GaAl2In2Sb5 in Cm | PET-OMAD-S (machine-learned potential) | B0 45 GPa
InGaBiI (10-10) in P6_3mc, 13.2 Å slab | GGA-PBE | electron affinity χ 4.52 eV
Al2NP (11-20) in P3m1, 8.7 Å slab | PBEsol+D3 | electron affinity χ 3.96 eV
ScCrFeCoO6 in R3 | r²SCAN | V/N 9.9 A^3/atom
MnAu4 in I4/m | GGA-PBEsol | a-axis length 6.428 angstrom | c-axis lattice parameter 3.959 angstrom | mass per unit volume 17.11 g/cm³ | average nearest-neighbor distance 2.812 angstrom | shortest interatomic distance 2.810 angstrom; vs observed: a = 6.446, c = 4.04 Å (Ni4Mo type, ordered, X-ray powder diffraction), density = 16.7 g/cm³ (ordered tetragonal)
Cd2Zn2Se3S in Fmm2 | PET-OMat-S+D3(BJ) (machine-learned potential) | V/N 24.7 A^3/atom
AlIn2Ga3As6 in P31m | SCAN | V/N 24.5 A^3/atom
NaAg3Cl2Br2 in P4mm, neutral chlorine-site vacancy (next to 2 Ag and 4 Na), 32-atom simulation cell | GGA-PBE | average outward displacement of the defect's nearest neighbors 0.149 angstrom | largest atomic shift in the host crystal 0.352 angstrom
Bi2Sb6SeS5Te6 in Pm | HSE06@PBE | calculated Eg 0.86 eV
Cu6Zn in C2/m, (100) surface, 10.3 Å film | GGA-PBEsol (remark: doubtful) | electronic density of states near the Fermi level (within about 0.2 eV) 0.258 states/eV per atom
Al2SeS in P-6m2, tin incorporated on the aluminum sublattice (next to 1 Al and 3 S), on 1 of 16 sublattice sites | LDA (remark: doubtful: it includes the strain energy of another functional's geometry) | ΔE_sub 1.74 eV
Cd3S2Se in C2, bismuth incorporated on the selenium sublattice, on 1 of 4 sublattice sites | GGA-PBE (remark: doubtful: the moment doesn't fit the electron count, so bands are partly filled on this k-mesh) | net μ_spin per cell 0.582 μB | max. atomic spin moment ms 0.128 μB
Li4NH (1 1 0) in I4_1/a, 5.1 Å slab | LAK | calculated Eg 1.74 eV
Hf2V2GeSi in P4mm, neutral hafnium-site vacancy (13-fold site), 24-atom supercell, referenced to the pure elements | PET-MAD-S 1.6 (machine-learned potential) | defect formation enthalpy ΔHf 4.20 eV
alpha-V2O5 in Pmmn, sheet, 2 layers | r²SCAN+rVV10 | IP 9.15 eV
diamond-cubic Ge in Fd-3m | GGA-PBE (remark: doubtful) | polycrystalline longitudinal sound velocity 4.716 km s⁻¹ | transverse sound velocity vt of the polycrystalline aggregate 2.789 km s⁻¹ | θD from the mean sound velocity 318.1 K; vs observed: longitudinal speed of sound = 5400 m/s, transverse speed of sound = 3.1 km/s (293 K), Debye temperature = 360 K (3-layer polytype, calorimetric, fitted where Cm = half of 3R)
Al3PAsSb (0 1 0) in Cm, 4.1 Å slab | revPBE | electron affinity χ 3.45 eV
cubic AlN (1 1 0) in F-43m, 6.2 Å slab | PBEsol+D3 | IP 5.80 eV; vs observed: AlN (P63mc): ionisation energy = 9.5 eV (air-exposed epitaxial film, unchanged after sputter and anneal, synchrotron ARUPS)
BeF2 in P6_222 | r²SCAN (remark: doubtful) | hole effective mass (harmonic mean over directions) 4.787 m0
SrSiN2 in P21/c, (010) surface, 10.9 Å film | HSE06@PBE | calculated min. direct gap 3.282 eV; vs observed: bulk SrSiN2 (P21/c): optical gap = 4.2 eV (roughly, at an unstated temperature)
ScInN2 (1 1 0) in P4/mmm, 4.6 Å slab | GGA-PBE | IP 3.75 eV
HfSiSe in P4/nmm, (100) surface, 5.4 Å film | LDA (remark: doubtful: it includes the strain energy of another functional's geometry) | surface energy σ 1.97 J m-2
wurtzite GaSb in P63mc, (10-10) surface, 7.5 Å film | PBEsol+D3(BJ) | calculated Eg 0.55 eV; vs observed: GaSb (P63mc): band gap = 0.84 eV (nanostructure, monochromated valence EELS onset)
SnGeO4 in P-3m1, neutral germanium-site vacancy, 24-atom simulation cell | LDA | net μ_spin per cell 4 μB | max. atomic spin moment ms 0.540 μB
Mg2AsI in P3m1, neutral As vacancy, 36-atom cell | GGA-PBEsol (remark: doubtful) | net μ_spin per cell 0.247 μB | max. atomic spin moment ms 0.006 μB
Al2TaNbO8 in Pnc2, neutral tantalum-site vacancy, 48-atom simulation cell | GGA-PBE | net μ_spin per cell 5 μB | max. atomic spin moment ms 0.764 μB
Si6ON7 in P1, intermediate pair | GGA-PBEsol (remark: doubtful: it includes the strain energy of another functional's geometry) | pair binding energy (negative = bound) -1.193 eV
NaCl-type SnSe (0 0 1), 9.0 Å slab | LDA (remark: doubtful: it includes the strain energy of another functional's geometry) | surface energy σ 0.36 J m-2
ZrTi2N3 in P-3m1, neutral nitrogen-site vacancy (next to 3 Ti and 3 Zr), 24-atom simulation cell | GGA-PBEsol | electronic density of states near the Fermi level (within about 0.4 eV) 0.407 states/eV per atom
ZrSnS2Se2 in Pm, two-dimensional structure, 2-layer-thick film | r²SCAN+D3(BJ) (remark: doubtful: the k-points may have missed a band edge, or a crossing of bands) | WF 6.41 eV
AgFeAs in P4/nmm | GGA-PBEsol | a-axis length 3.841 angstrom | c-axis lattice parameter 6.011 angstrom | mass per unit volume 8.936 g/cm³ | average nearest-neighbor distance 2.411 angstrom | shortest interatomic distance 2.322 angstrom
RhWO2S2 (0 1 0) in Cmmm, 8.0 Å slab | GGA-PBEsol | surface energy σ 0.73 J m-2